| crystal | space group | theory | mean atomic volume [Å3/atom] | expt. |
|---|---|---|---|---|
| orthorhombic Ni8CrV3 | Fmmm, no. 69 | DFT (PBEsol) | 10.9 | - |
| tetragonal SnCuTi2 | P4/nmm, no. 129 | r2SCAN meta-GGA | 16.5 | - |
| rhombohedral ZnRu3MgY | R3m, no. 160 | r2SCAN meta-GGA | 16.9 | - |
| MgInAlSiAs4 | I-4 | HSE06 hybrid DFT | 24.4 | - |
| monoclinic Bi2S5 | C2, no. 5 | r2SCAN meta-GGA | 28.8 | - |
| monoclinic WLa2O5 | P2/m, no. 10 | r2SCAN meta-GGA | 15.3 | - |
| rutile niobium(IV) oxide | P42/mnm, no. 136 | r2SCAN meta-GGA | 11.8 | NbO2 (I41/a): volume = 11.68 Å³/atom (diffraction) |
| monoclinic Y2La4O9 | C2/m, no. 12 | r2SCAN meta-GGA | 15.9 | - |
| trigonal SnAlMn4Ge | P3m1, no. 156 | r2SCAN meta-GGA | 16.0 | - |
| tetragonal PtLiSb | P42/mmc, no. 131 | r2SCAN meta-GGA | 19.6 | - |
| tetragonal Co2PrAs2 | I4/mmm, no. 139 | r2SCAN meta-GGA | 16.8 | - |
| eskolaite (chromium sesquioxide) | - | HSE06 hybrid DFT | 9.6 | volume = 9.64 Å³/atom (diffraction) |
| AuCrTiMoO6 | Pmn21 | r²SCAN+U | 13.4 | - |
| triclinic sodium trifluorocuprate | - | r2SCAN meta-GGA | 11.6 | - |
| tetragonal Ga7Pd2Fe | I4/mmm, no. 139 | r2SCAN meta-GGA | 16.5 | - |
| orthorhombic Ga2ScN3 | Imm2, no. 44 | r2SCAN meta-GGA | 11.7 | - |